First-principles data

formula  space group  system  theory  remark  result  experiment
tetragonal La<sub>3</sub>Si<sub>2</sub>N<sub>3</sub>O<sub>4</sub>  #119  on the lattice of La3Ti2N3O4  GGA-PBE  -  computed band gap 1.07 eV  -
Ca2CuSbO4  P4/mmm, #123  at 10 GPa  GGA-PBE  -  a 4.098 Å; cell length c 6.033 Å; theoretical density 5.401 g/cm^3; mean nearest-neighbour (NN) spacing 2.155 Å; shortest Sb–neighbor distance in the first coordination shell 2.049 Å; longest Sb bond length in the first coordination shell 2.049 Å  -
trigonal SrGeMoO<sub>6</sub>  #149  -0.75% biaxial strain in the (11-20) plane  PET-OMAD-S+D3(BJ) (machine-learned potential)  -  volume per atom 12.9 A^3/atom  -
hexagonal NbWS<sub>4</sub>  #187  -1% biaxial strain in the (0001) plane  GFN1-xTB (tight binding)  -  volume per atom 16.5 A^3/atom  -
tetragonal MgGeO<sub>3</sub>  #99  at 0.5 GPa  LDA  -  m<sub>e</sub>* 0.24 mₑ  -
Pt  Fm-3m  -  LDA  -  density of states within about 0.2 eV of the Fermi energy 1.735 states/eV per atom; mean Fermi velocity ⟨v<sub>F</sub>⟩ 4.513 10⁵ m/s; G<sub>VRH</sub> 75.64 GPa; aggregate Young's modulus Y (VRH) 209.9 GPa; elastic stiffness coefficient c<sub>11</sub> 387.8 GPa; elastic stiffness coefficient c<sub>12</sub> 273.1 GPa  shear modulus = 61 GPa (fcc, commercial purity), Young's modulus = 171 GPa (face-centered cubic), C11 = 346.7 GPa (cubic, single crystal), C12 = 251 GPa (fcc)
In8TeSeS6  No. 8  -1% (010) biaxial strain  GGA-PBE  -  volume per atom 27.3 A^3/atom  -
orthorhombic NiSi  #62  at 1.5 GPa  WC  -  computed band gap 0.00 eV  NiSi (Pnma) at ambient pressure: band gap = 0 eV (a metal, no gap)
tetragonal FePd<sub>2</sub>Ni<sub>3</sub>  #99  -  EAM (force field)  -  lowest q = 0 optical phonon frequency ν<sub>opt</sub> (minus sign if imaginary) 84.67 cm⁻¹  -
orthorhombic MnAs  #62  -  LDA  -  net magnetization 0.76 μB/atom  MnAs (phase not stated): saturation moment per atom = 1.7 μB (low-temperature saturation value)
rhombohedral InSbSe<sub>3</sub>  #160  +0.75% biaxial strain in the (0001) plane  LDA  -  volume per atom 24.9 A^3/atom  -
rhombohedral RbLaAsCl  #160  -  GGA-PBEsol  -  computed band gap 1.71 eV  -
rhombohedral Si<sub>3</sub>C  #160  -1.5% uniaxial strain along [1-100]  GGA-PBE  -  a 3.369 Å; cell length c 17.79 Å; theoretical density 2.722 g/cm^3; mean nearest-neighbour (NN) spacing 2.024 Å; shortest Si–neighbor distance in the first coordination shell 1.917 Å; longest Si bond length in the first coordination shell 2.350 Å  -
rhombohedral LiFe<sub>6</sub>Ga<sub>4</sub>  #166  -3% biaxial strain in the (0001) plane  GGA-PBE  -  net magnetization 1.06 μB/atom  -
tetragonal MnCuCd<sub>2</sub>  #123  -1.2% biaxial strain in the (001) plane  MACE-MPA-0 (machine-learned potential)  -  strain energy 0.798 meV atom⁻¹; direction-averaged in-plane stress σ<sub>ip</sub> (positive for tension) -0.595 GPa  -
Ta6Ni16Ge7  Fm-3m  -  GGA-PBE  -  volume per atom 12.9 A^3/atom  -
hexagonal CaMnCo<sub>10</sub>  #191  -  PET-OMat-S (machine-learned potential)  -  G<sub>VRH</sub> 52.54 GPa; aggregate Young's modulus Y (VRH) 139.2 GPa; elastic stiffness coefficient c<sub>11</sub> 189.7 GPa; elastic stiffness coefficient c<sub>12</sub> 93.42 GPa; elastic stiffness coefficient c<sub>13</sub> 93.36 GPa; elastic stiffness coefficient c<sub>33</sub> 265.4 GPa  -
cubic MnO<sub>2</sub>  #205  spins ferromagnetic  PBE+U  -  net magnetization 1.00 μB/atom  -
rhombohedral In<sub>2</sub>S<sub>3</sub>  #167  -  GGA-PBE  without LO-TO splitting  top zone-centre optical mode 317 cm⁻¹  In2S3 (tetragonal defect spinel, I41/amd): highest zone-centre phonon = 367 cm⁻¹ (Raman scattering)
monoclinic GeSi<sub>2</sub>O<sub>6</sub>  #5  -1.5% biaxial strain in the (100) plane  HSE06@PBE  -  computed band gap 6.32 eV  -
CaSi2  Fm-3m  -  SevenNet-0 (machine-learned potential)  -  relative energy E<sub>rel</sub> (reference: R-3m structure) 965.5 meV atom⁻¹  -
orthorhombic CaSrHf<sub>2</sub>O<sub>6</sub>  #38  -  HSE06@PBE  -  computed band gap 5.52 eV  -
monoclinic WMoO<sub>6</sub>  #4  -2.25% uniaxial strain along [010], other dimensions held  PW91  -  computed band gap 1.15 eV  -
monoclinic SiGe  #13  -  GGA-PBEsol  -  density of states within about 0.2 eV of the Fermi energy 0.378 states/eV per atom  -